DFT results

At the PBEsol level, zinc-blende BP (F-43m) (at 20 GPa) shows a volume of 10 Å³ per atom. In experiments on BP (F-43m) at ambient pressure, the volume is 11.77 Å³/atom (diffraction).

According to PET-OMat-S (machine-learned potential), alpha-AlF₃ (No. 167) has a volume of 12 Å³ per atom. When it is measured, the volume is 10.92 Å³/atom (diffraction).

At the PBE level, HfTiN₂ (No. 123) (1 + 1 superlattice) shows a volume of 11 Å³ per atom.

According to r2SCAN, TlCl (No. 225) has a volume of 33 Å³ per atom. In experiments on TlCl (Pm-3m), the volume is 29.68 Å³/atom (diffraction).